According to HSE, tetragonal SiS2 [#132] has a theoretical energy band gap of 4.21 eV.

At the anisotropic Eliashberg theory in r2SCAN level, TiNb6Al [R-3m] shows a r2SCAN superconducting critical temperature from the anisotropic Eliashberg equations of 11.4 K.

According to r²SCAN, PaNiC2 [P4/nmm] has an orientationally averaged coefficient of linear thermal expansion αL at 300 K from fully quasiharmonic r²SCAN calculations of 8.1 ×10⁻⁶ K⁻¹ and a degree of cancellation of the positive thermal expansivity contribution by negative-γ phonon modes at T = 300 K (r2SCAN meta-GGA) of 0.00 %.

According to r2SCAN+rVV10, a (10-11)-oriented surface of hexagonal BaIn2As2 [#194] has a γ_surf of 0.79 J/m^2.

According to vdW-DF-cx, Sb3Te4 [R-3m] has an enthalpy of formation of -0.06 eV/atom.

At the r²SCAN level, trigonal CuSe [#164] shows a mass per unit volume of 6.01 g/cc, an energy relative to the most stable decomposition products of -21 meV per atom, a cohesive energy per atom of 3.41 eV/atom and a density of states at the Fermi energy of 0.53 per eV per atom. Experimentally, CuSe (P63/mmc) has a cohesive energy of 603 kJ/mol (heats of formation). Experimentally, CuSe (klockmannite, P63/mmc) has a density of 6.128 g/cm³ (298 K, X-ray cell volume).

At the r2SCAN+rVV10 level, NF3 [P63mc] shows a mass per unit volume of 2.18 g/cc and a cohesive energy per atom of 2.43 eV/atom.

At the HISS level, tetragonal GeSi3C4 [#121] shows a theoretical electronic band gap at the HISS level of 2.86 eV and an offset of the lowest direct gap above the band gap calculated with HISS of 0.04 eV.

At the r²SCAN level, tetragonal CuAl3Sb2Te2 [#115] shows an atomic volume of 28.4 Å³ per atom.

At the HSE level, zircon-type YAsO4 [#141] (temperature: 300) shows a κL along c at 300 K (HSE06, phonon BTE) of 16.73 W/(m·K).

According to r2SCAN+rVV10, rhombohedral Sr4SnTe5 [#166] has a mass per unit volume of 5.09 g/cc, an energy relative to the most stable decomposition products of 26 meV per atom and a cohesive energy per atom of 4.04 eV/atom.

At the G0W0@r2SCAN level, zinc-blende BAs shows a theoretical difference between the direct and fundamental G0W0 band gaps without excitonic effects of 2.22 eV.

At the Meep, on r2SCAN level, Sc3HfTc2Al2 [Pn-3m] shows a wire-grid polarizer extinction ratio at 365 nm of 40.7 dB and a wire-grid polarizer transmittance at 365 nm of 64 %.

At the r²SCAN level, a (1 0 1)-oriented surface of orthorhombic CsBaSb [#62] shows a γ_surf of 0.31 J/m^2.

According to r²SCAN, rhombohedral MgZr2 [#166] has a compression modulus of 72 GPa.

At the DD-RSH-CAM level, trigonal SiC [#164] shows a theoretical energy band gap of 2.21 eV. In the lab, SiC (phase not stated) shows a band gap of 3.26 eV.

According to r²SCAN, SiO2 [P212121] has an enthalpy of formation of -3.01 eV/atom. Experiment gives SiO2 (P3221) a formation enthalpy of -910.6 kJ/mol (298.15 K, CODATA key value).

According to r²SCAN, orthorhombic LiCa3Al6O12 [#35] has a degree of cancellation of the positive thermal expansivity contribution by negative-γ phonon modes at T = 300 K (r2SCAN meta-GGA) of 25 % and an orientationally averaged coefficient of linear thermal expansion αL at 300 K from fully quasiharmonic r²SCAN calculations of 4.4 ×10⁻⁶ K⁻¹.

According to phonons at Γ and the response to a field (r2SCAN+rVV10), trigonal BaCu2GeSe4 [#152] has a static dielectric constant εs (AMSET input) of 11.8 and an effective phonon energy for polar optical scattering of 19 meV.

At the r2SCAN+U level, tetragonal FeTa2O6 [#136] shows a highest magnetic moment on any atom of 3.49 Bohr magnetons, a net magnetization of 0.00 T and a magnetic energy difference ΔE = E_other − EFM (lowest-energy other order) of -2 meV per magnetic atom. In the lab, FeTa2O6 (P42/mnm) shows an ordered moment of 4.08 μB (for Fe).

At the r²SCAN level, ZrNb2WO4(AsO4)4 [P4] shows a total magnetic moment per atom of 0.00 μ_B/atom.

At the r2SCAN+U level, cubic BeWO4 [#215] shows a mass per unit volume of 6.81 g/cc and an energy relative to the most stable decomposition products of 177 meV per atom.

According to r²SCAN, LiCuSb [P-6m2] has an atomic volume of 18.0 Å³ per atom.

At the r²SCAN level, a (3 1 0)-oriented surface of tetragonal Mo2MnB2 [#127] shows a WF of 4.29 eV.

According to r2SCAN+rVV10, monoclinic RbSbS2 [#9] has a mass per unit volume of 3.48 g/cc, an energy relative to the most stable decomposition products of 45 meV per atom and a cohesive energy per atom of 3.27 eV/atom.

According to r²SCAN, SnBi2Sb2 [P-3m1] has an enthalpy of formation of 0.01 eV/atom.

According to r2SCAN+rVV10, tetragonal LaIr2CdBi2 [#115] has a modulus of rigidity (G) of 24 GPa and a Young's modulus of elasticity of 66 GPa.

At the HSE06, on the structure from r2SCAN level, tetragonal Sr3SiO5 [#130] shows an ε∞ (HSE06) of 3.10.

According to GGA-PBEsol, orthorhombic Pr2CuSn4 [#62] (remark: 4f moments left out) has a total magnetic moment per atom of 0.00 μ_B/atom.

According to r²SCAN, a (0 0 1)-oriented surface of C11b WSi2 has a γ_surf of 2.68 J/m^2.

At the r²SCAN level, hexagonal Ba3Nb3O6(BO3)2 [#189] shows an atomic volume of 13.9 Å³ per atom.

At the r2SCAN+rVV10 level, rhombohedral Ba4GaSb3O12 [#166] shows an enthalpy of formation of -2.39 eV/atom.